First-principles data

Experimentally, Cs2AgBiBr6 (Fm-3m) at ambient pressure has a highest zone-centre phonon of 175 cm⁻¹ (single crystal, Raman spectroscopy at 532 nm).
Q: What does PBEsol give for Cs2AgBiBr6 (Fm-3m) (at 1 GPa) (remark: without LO-TO splitting)?
A: The highest zone-center phonon is 186 cm-1.

Q: What does LDA give for Ga2STe (P63mc) (at p = 2 GPa) (remark: without LO-TO splitting)?
A: The highest zone-center phonon is 330 cm-1.

Task: estimate the r²SCAN result for Cd2MgS2Te (P3m1) (remark: without LO-TO splitting).
Answer: highest zone-center phonon 303 cm-1

Task: estimate the r2SCAN+D3(BJ) result for Re2S3Te (Pm) (remark: without LO-TO splitting).
Answer: highest zone-center phonon 400 cm-1

Q: What does PBEsol give for CrGe2 (I4/mmm) (remark: without LO-TO splitting)?
A: The highest zone-center phonon is 285 cm-1.

Task: estimate the PET-OMat-S (machine-learned potential) result for CuInMgTi (P4mm) (remark: without LO-TO splitting).
Answer: highest zone-center phonon 237 cm-1

Q: What does PBEsol give for BaCu2O2 (I41/amd) (at p = 9 GPa) (remark: without LO-TO splitting)?
A: The highest zone-center phonon is 641 cm-1.

Task: estimate the PBEsol result for AsMgRu (P4/nmm) (remark: without LO-TO splitting).
Answer: highest zone-center phonon 309 cm-1

Q: What does r²SCAN give for CuFeSb (P4/nmm) (remark: without LO-TO splitting)?
A: The highest zone-center phonon is 244 cm-1.

Q: What does r²SCAN give for TlAuI2 (C2/m) (+1% uniaxial strain along [001]) (remark: without LO-TO splitting)?
A: The highest zone-center phonon is 197 cm-1.

Q: What does SG4 give for GeIn2Te (I-42d) (biaxially strained by +1.6% in the (001) plane) (remark: without LO-TO splitting)?
A: The highest zone-center phonon is 234 cm-1.

Q: What does PBEsol give for LaNi4Sc (F-43m) (remark: without LO-TO splitting)?
A: The highest zone-center phonon is 282 cm-1.